Crystal  Symmetry  System  Functional  Remark  Result  measured
(011)-oriented Ca₃Fe₄V₆O₂₄ surface  P1̄  -  r2SCAN+U  -  surface energy 0.60 J m⁻²  -
Ca₁₆Sn₁₅SbO₄₈  P1̄  -  r2SCANh  -  volumetric mass density 5.57 g/cm3; energy relative to competing phases 17 meV atom⁻¹  -
(112̄0)-oriented ScMoSi surface  P6̄2m  slab: large  RPBE  -  RPBE adsorption energy of CO -2.738 eV  -
MnFe₆Co  R3̄m  double counting: fixed, kelvin: 600  r2SCAN+DMFT at 600 K with a fixed double counting, paramagnetic  -  PM-state E_gap (DMFT) 0.0 eV; largest DMFT instantaneous on-site magnetic moment (z component) 2.97 Bohr magnetons  -
Bi  C2/m  (11-1) surface  r2SCAN+rVV10  perhaps lowered by a distortion  surface energy 0.42 J m⁻²  Bi (phase not stated): mean surface energy 0.55 J/m² (523 K, approximate value)
(111)-oriented B20 chromium monosilicide surface  -  -  r2SCAN  -  surface energy 2.09 J m⁻²  -
V₅Ge₃  P6₃/mcm  -  r2SCAN+rVV10  -  V/N 14.2 Å^3/atom  volume 14.23 Å³/atom (diffraction)
(112̄1)-oriented NbMnGe surface  P6̄2m  -  r2SCAN  on the MnGe side of (11−21), nearest to Nb  r2SCAN activation energy for dissociation of adsorbed H₂ 0.01 eV; r²SCAN transition state energy for dissociative chemisorption of H₂ -0.62 eV  -
HfTi2N3  Immm  -  r2SCAN  -  γ (most stable face and termination) 1.54 J m⁻²; WF of the most easily formed facet in its most stable termination 2.43 eV  -
alpha-Ba₂ZrF₈  -  -  the study of doping limits (r2SCAN, against HSE06's band edges)  -  n-type doping limit below the CBM 0.58 eV; p-type Fermi-level pinning energy above the valence-band maximum 0.86 eV; higher of the two doping limits, each measured into the gap from its band edge 0.86 eV  -
Ca₂La₂MgTi₃O₁₂  P1  -  r2SCAN  -  bulk modulus 159 GPa  -
(001)-oriented MgNiIn surface  Fddd  treated as non-magnetic  PBEsol  -  surface energy 1.10 J m⁻²  -
La₃GaC  Pm3̄m  -  r2SCAN  -  bulk modulus 58 GPa  -
gadolinium zirconate (Gd₂Zr₂O₇)  Fd3̄m  -  r2SCAN  -  elongation of the crystal's equilibrium form 1; equilibrium crystal shape (ECS) flatness 1; weighted surface energy γ̄ (Wulff shape) 1.23 J m⁻²; energy of formation for a particle 5 nanometres in size -3.613 eV per atom; sphericity Ψ of the equilibrium particle shape 0.927  -
(0001)-oriented GaAlO₃ surface  R32  -  band alignment in G0W0 (on r2SCAN's bands)  from the mean of two faces 0.3 eV apart  ionisation potential of the most stable crystal face from one-shot GW 8.41 eV; EA (G0W0, most stable surface) 1.27 eV  -
YAlGe  Cmcm  -  r2SCAN  -  V/N 20.3 Å^3/atom  volume 20.31 Å³/atom (diffraction)
Tl₂CdTe₂  C2/c  treated as non-magnetic  r2SCAN  -  formation energy -0.41 eV per atom  -
Sr₄Ta₃O₁₀  I4/mmm  -  r2SCAN+rVV10  -  shear modulus of elasticity 78 GPa; elastic modulus (E) 204 GPa  -
Mn3Pd7  C2/m  (001) surface  r2SCAN  -  surface energy 1.79 J m⁻²  -
CuGa₃As₂Te₂  P4̄m2  fluorine at an interstitial site  the study of a defect (r2SCAN+rVV10, against HSE06's band edges)  -  formation energy of the defect with the Fermi level at mid-gap, under growth conditions that favour it 0.78 eV; ΔEf of the interstitial (EF at mid-gap, μ of the pure element) -2.86 eV  -
La₂₇RuIr₁₇  P1  -  r2SCAN  -  formation energy -0.70 eV per atom  -
TiGe2O6  C2/c  (110) surface  the study of adsorption in HSE06 (starting from r2SCAN's structures)  -  CO adsorption energy (HSE06) -0.15 eV  -
Lu₂MoO₆  C2/c  -  HSE06  -  calculated VBM–CBM gap 3.19 eV  -
CaMo₂O₇  P2₁  silver at the calcium position  the study of a defect in HSE06 (with r2SCAN's lattice and size correction)  -  donor level below the CBM (HSE06) 4.43 eV; defect acceptor ionization energy EA − EV calculated with HSE06 2.31 eV; deepest defect transition level measured from the nearer of the VBM and CBM (HSE06) 2.31 eV  -
HfGe₁₆Si₁₅S₄₈  P1  -  r2SCAN+D4  -  bulk modulus 19 GPa  -
europium(III) iodide (EuI₃)  Cmcm  (041) surface  r2SCAN+rVV10  -  WF 6.44 eV  -
ordered NbW₀.₅Mo₀.₅  Fm3̄m  -  r2SCAN  -  formation energy -0.08 eV per atom  -
Hg2ZnS3  Cmc21  Hg on Zn's site  the study of a defect in DD-RSH-CAM (with r2SCAN's lattice and size correction)  -  DD-RSH-CAM donor ionization energy 1.41 eV; depth of the deepest CTL from the closest band edge (DD-RSH-CAM functional) 0.20 eV  -
ZrVIr  Amm2  -  r2SCAN  -  volumetric mass density 11.18 g/cm3; energy relative to competing phases 77 meV atom⁻¹; cohesive energy 6.50 eV per atom; N(EF) 0.59 per eV per atom  -
MgHgSi2As4  I-4  -  r2SCAN+rVV10  -  bulk modulus 69 GPa  -
2H-gallium(III) phosphide  -  -  r2SCAN, without spin-orbit coupling, averaged at 300 K, over all directions  -  direction-averaged hole mass 0.61 m_0  GaP (F-43m): hole mass 0.6 m_e (weighted average)
(012)-oriented MgSiAsP surface  I2₁2₁2₁  -  r2SCAN+rVV10  -  surface energy 0.95 J m⁻²  -